How well do first-principles methods describe SrVSi2O7 (Cmcm)?

Density. Calculations give 3.74 g/cm³ with r2SCAN+U. In the lab it is 3.8 g/cm³ (haradaite).

Volume. Calculations give 12.39 Å³/atom with r2SCAN+U. In the lab it is 12.52 Å³/atom (diffraction).